strontium disilicide (SrSi2) (P-3m1) by GGA-PBE => mass density 3.370 g/cc, average nearest-neighbor distance 2.679 Å, unit-cell parameter a 3.986 Å, lattice constant c 5.148 Å, Sr-site bond length averaged over the 6 nearest neighbours 3.169 Å; vs observed: SrSi2 (cubic, P4332): density = 3.35 g/cm³
HgPbSe2 (P3m1) by rVV10 => mass density 6.651 g/cc, average nearest-neighbor distance 2.781 Å, unit-cell parameter a 4.438 Å, lattice constant c 8.281 Å, Hg-site bond length averaged over the 4 nearest neighbours 2.726 Å
WMoO5 (Cmcm) by GGA-PBEsol => mass density 4.847 g/cc, average nearest-neighbor distance 1.865 Å, unit-cell parameter a 7.394 Å, lattice parameter b 9.044 Å, lattice constant c 7.373 Å
TaTi (Pmm2) by GGA-PBEsol => mass density 11.08 g/cc, average nearest-neighbor distance 2.693 Å, unit-cell parameter a 2.736 Å, lattice parameter b 4.645 Å, lattice constant c 8.095 Å, mean first-shell distance ⟨R⟩ for the Ta site 2.953 Å
Fe3TeO6 (R3) by GGA-PBEsol => mass density 5.989 g/cc, average nearest-neighbor distance 1.984 Å, unit-cell parameter a 5.216 Å, lattice constant c 13.81 Å, Fe-site bond length averaged over the 6 nearest neighbours 2.056 Å
CuAu-I ordered GaInAs2 by GGA-PBE => mass density 5.213 g/cc, average nearest-neighbor distance 2.554 Å, unit-cell parameter a 4.213 Å, lattice constant c 6.000 Å, In-site bond length averaged over the 4 nearest neighbours 2.655 Å
hafnia (HfO2) (Pca21) by GGA-PBE => mass density 10.22 g/cc, average nearest-neighbor distance 2.082 Å, unit-cell parameter a 5.287 Å, lattice parameter b 5.073 Å, lattice constant c 5.101 Å, closest interatomic contact involving hafnium 2.054 Å; vs observed: HfO2 (tetragonal, P42/nmc): density = 10.01 g/cm³ (theoretical density)
Cd3SSeTe (Imm2) by r²SCAN => mass density 5.373 g/cc, average nearest-neighbor distance 2.647 Å, unit-cell parameter a 4.397 Å, lattice parameter b 4.398 Å, lattice constant c 18.41 Å, Cd-site bond length averaged over the 4 nearest neighbours 2.684 Å
In3AlP4 (Cm) by r²SCAN => mass density 4.232 g/cc, average nearest-neighbor distance 2.461 Å, unit-cell parameter a 15.18 Å, lattice parameter b 4.086 Å, lattice constant c 7.077 Å, lattice parameter β (conventional cell) 117.7 deg
HfSiC2 (P3m1) by GGA-PBEsol => mass density 7.391 g/cc, average nearest-neighbor distance 1.972 Å, unit-cell parameter a 3.305 Å, Hf-site bond length averaged over the 4 nearest neighbours 2.113 Å
CsCl-type PdMg (Pm-3m) by GGA-PBEsol => mass density 6.994 g/cc, average nearest-neighbor distance 2.722 Å, unit-cell parameter a 3.143 Å, Mg-site bond length averaged over the 8 nearest neighbours 2.722 Å; vs observed: a = 3.16 Å (diffraction)
ZrHf3O8 (P1) by GGA-PBE => mass density 8.881 g/cc, average nearest-neighbor distance 2.083 Å, unit-cell parameter a 5.153 Å, lattice parameter b 5.204 Å, lattice constant c 5.338 Å, mean first-shell distance ⟨R⟩ for the Hf site 2.130 Å
AlGaN2 (P3m1) by GGA-PBE => mass density 4.617 g/cc, average nearest-neighbor distance 1.925 Å, unit-cell parameter a 3.174 Å, lattice constant c 15.43 Å, Ga-site bond length averaged over the 4 nearest neighbours 1.958 Å
Ga4InSb5 (I-4m2) by GGA-PBEsol => mass density 5.593 g/cc, average nearest-neighbor distance 2.671 Å, unit-cell parameter a 4.386 Å, lattice constant c 30.95 Å, Sb-site bond length averaged over the 4 nearest neighbours 2.685 Å
ScInS3 (P63/mmc) by GGA-PBEsol => mass density 3.745 g/cc, average nearest-neighbor distance 2.524 Å, unit-cell parameter a 4.112 Å, lattice constant c 15.50 Å, mean first-shell distance ⟨R⟩ for the S site 2.591 Å
AgGaSn (I4mm) by GGA-PBEsol => mass density 8.181 g/cc, average nearest-neighbor distance 2.888 Å, unit-cell parameter a 3.157 Å, lattice constant c 12.07 Å, Ga-site bond length averaged over the 12 nearest neighbours 3.038 Å
beta-cuprous chloride by GGA-PBE => mass density 4.114 g/cc, average nearest-neighbor distance 2.334 Å, unit-cell parameter a 3.821 Å, lattice constant c 6.321 Å, Cl-site bond length averaged over the 4 nearest neighbours 2.350 Å; vs observed: a = 3.91, c = 6.42 Å (wurtzite, high-temperature phase); CuCl (zincblende, F-43m): density = 4.136 g/cm³
zinc-blende cadmium(II) oxide by LDA => mass density 6.764 g/cc, average nearest-neighbor distance 2.171 Å, unit-cell parameter a 5.015 Å, Cd-site bond length averaged over the 4 nearest neighbours 2.171 Å; vs observed: CdO (rock-salt, Fm-3m): density = 8.2 g/cm³
Re2S3Se (P3m1) by PBE+D3(BJ) => mass density 8.706 g/cc, average nearest-neighbor distance 2.414 Å, unit-cell parameter a 3.149 Å, lattice constant c 12.16 Å, Re-site bond length averaged over the 6 nearest neighbours 2.435 Å
Nb2S5 (I4/mmm), at 6 gigapascals by GGA-PBEsol => mass density 3.376 g/cc, average nearest-neighbor distance 2.256 Å, shortest S–neighbor distance in the first coordination shell 2.155 Å, maximum distance from S to its first-shell neighbors 2.331 Å, volumetric strain -27.59 %
Cu5Cl3Br2 (Immm) by GGA-PBEsol => mass density 5.753 g/cc, average nearest-neighbor distance 2.515 Å, unit-cell parameter a 3.630 Å, lattice parameter b 5.155 Å, lattice constant c 18.01 Å, Cu-site bond length averaged over the 6 nearest neighbours 2.565 Å
VWGeSi3 (P4mm) by GGA-PBEsol => mass density 8.077 g/cc, average nearest-neighbor distance 2.549 Å, unit-cell parameter a 3.193 Å, lattice constant c 7.896 Å, V-site bond length averaged over the 10 nearest neighbours 2.577 Å
Pd3Li (Pm-3m) by GGA-PBEsol => mass density 9.717 g/cc, average nearest-neighbor distance 2.701 Å, unit-cell parameter a 3.820 Å, Pd-site bond length averaged over the 12 nearest neighbours 2.701 Å
TiHfPb2O6 (Pmm2) by GGA-PBE => mass density 8.785 g/cc, average nearest-neighbor distance 2.054 Å, unit-cell parameter a 4.054 Å, lattice parameter b 8.011 Å, Hf-site bond length averaged over the 5 nearest neighbours 2.058 Å
AlB4Sb5 (R3m) by GGA-PBE => mass density 5.523 g/cc, average nearest-neighbor distance 2.323 Å, unit-cell parameter a 3.826 Å, lattice constant c 48.31 Å, mean first-shell distance ⟨R⟩ for the Sb site 2.320 Å
Y4Se3 (R-3m) by GGA-PBEsol => mass density 5.655 g/cc, average nearest-neighbor distance 2.822 Å, unit-cell parameter a 3.932 Å, Y-site bond length averaged over the 6 nearest neighbours 3.029 Å
HgMn3SeSTe2 (P3m1) by GGA-PBEsol => mass density 5.576 g/cc, average nearest-neighbor distance 2.542 Å, unit-cell parameter a 4.262 Å, lattice constant c 13.85 Å, Mn-site bond length averaged over the 4 nearest neighbours 2.581 Å
copper (Cu) (Fm-3m) by GGA-PBE (remark: doubtful) => mass density 8.885 g/cc; vs observed: density = 8900 kg/m³ (300 K)
zinc-blende GaAs (F-43m), +1.6% uniaxial strain along [110] by GGA-PBE => mass density 5.016 g/cc, average nearest-neighbor distance 2.489 Å, shortest As–neighbor distance in the first coordination shell 2.489 Å, maximum distance from As to its first-shell neighbors 2.503 Å, average strain perpendicular to the loading direction -0.338 %; vs observed: unstrained GaAs (F-43m): density = 5.32 g/cm³ (semi-insulating)
cubic barium chloride by GGA-PBE => mass density 3.425 g/cc, average nearest-neighbor distance 3.201 Å, unit-cell parameter a 7.392 Å, Cl-site bond length averaged over the 4 nearest neighbours 3.201 Å; vs observed: a = 7.34 Å (fluorite); BaCl2 (Pnma): density = 3.9 g/cm³ (given as relative density)
wurtzite GaSb (P63mc) by GGA-PBEsol (remark: doubtful) => mass density 5.575 g/cc; vs observed: GaSb (zincblende, F-43m): density = 5.6 g/cm³ (300 K)
MgCdCo4O8 (F-43m), +0.75% biaxial strain in the (110) plane by GGA-PBE => mass density 5.740 g/cc, average nearest-neighbor distance 1.954 Å, shortest Mg–neighbor distance in the first coordination shell 2.018 Å, maximum distance from Mg to its first-shell neighbors 2.030 Å, lattice strain perpendicular to the (110) planes -0.718 %